- monoclinic Rh$_2$IrO$_6$ in C2/m: linear response in PBEsol electron-phonon coupling parameter λ$_{el}$-ph 0.16
- LaBeSi in P-6m2: linear response in PBEsol electron-phonon coupling parameter λ$_{el}$-ph 0.76
- SrIrGe3 in I4mm: linear response in PBEsol electron-phonon coupling parameter λ$_{el}$-ph 0.38
- tetragonal Mg$_2$PdSi$_2$ in I4$_1$/amd: linear response in PBEsol electron-phonon coupling parameter λ$_{el}$-ph 0.61
- orthorhombic La$_3$Ge in Cmcm: linear response in PBEsol electron-phonon coupling parameter λ$_{el}$-ph 1.14
- orthorhombic BaIn$_2$ in Imma: linear response in PBEsol electron-phonon coupling parameter λ$_{el}$-ph 0.19
- tetragonal SrCuAl$_2$Si in I4mm: linear response in PBEsol electron-phonon coupling parameter λ$_{el}$-ph 0.21
- rhombohedral NaAu (sodium auride) in R-3m: linear response in PBEsol electron-phonon coupling parameter λ$_{el}$-ph 0.28
- cubic Zr$_4$Ni$_4$Pb$_3$Bi in P-43m: linear response in PBEsol electron-phonon coupling parameter λ$_{el}$-ph 0.14
- θ-CuAl2 in I4/mcm: linear response in PBEsol electron-phonon coupling parameter λ$_{el}$-ph 0.38
- rhombohedral Mo$_3$Re in R-3m: linear response in PBEsol electron-phonon coupling parameter λ$_{el}$-ph 0.99 [measured: Mo0.75Re0.25 (alloy, Im-3m): electron–phonon coupling constant 0.742 (by McMillan's formula, McMillan formula)]
- tetragonal Mo$_2$ReTc in P4$_2$/mmc: linear response in PBEsol electron-phonon coupling parameter λ$_{el}$-ph 1.37
- trigonal K$_2$GaPb$_6$ in P-3m1: linear response in PBEsol electron-phonon coupling parameter λ$_{el}$-ph 1.20
- BaPdSi3 in I4mm: linear response in r2SCAN electron-phonon coupling parameter λ$_{el}$-ph 0.61
- NaCl-type ThGe: linear response in PBEsol electron-phonon coupling parameter λ$_{el}$-ph 0.09
- cubic Li$_2$ZnAl in F-43m: linear response in r2SCAN electron-phonon coupling parameter λ$_{el}$-ph 0.32
- hexagonal BaCuSi in P-6m2: linear response in PBEsol electron-phonon coupling parameter λ$_{el}$-ph 0.54
- orthorhombic Ra$_5$Ba in Cmmm: linear response in PBEsol electron-phonon coupling parameter λ$_{el}$-ph 0.27
- tetragonal CaRuB in P4/nmm: linear response in PBEsol electron-phonon coupling parameter λ$_{el}$-ph 0.34
- orthorhombic LuScS$_2$ in Pmmn: linear response in PBEsol electron-phonon coupling parameter λ$_{el}$-ph 0.78
- rock-salt LuBi in Fm-3m: linear response in PBEsol electron-phonon coupling parameter λ$_{el}$-ph 0.13
- NaSn2Sb2 in R-3m: linear response in PBEsol electron-phonon coupling parameter λ$_{el}$-ph 0.77
- tetragonal PdBi$_2$ in I4/mmm: linear response in PBEsol electron-phonon coupling parameter λ$_{el}$-ph 0.87 [measured: PdBi2 (alpha, monoclinic centrosymmetric, C2/m): electron–phonon coupling constant 0.54 (single crystal, by McMillan's formula, heat capacity with McMillan analysis)]
- Li5La3 in P4/mmm: linear response in PBEsol electron-phonon coupling parameter λ$_{el}$-ph 0.92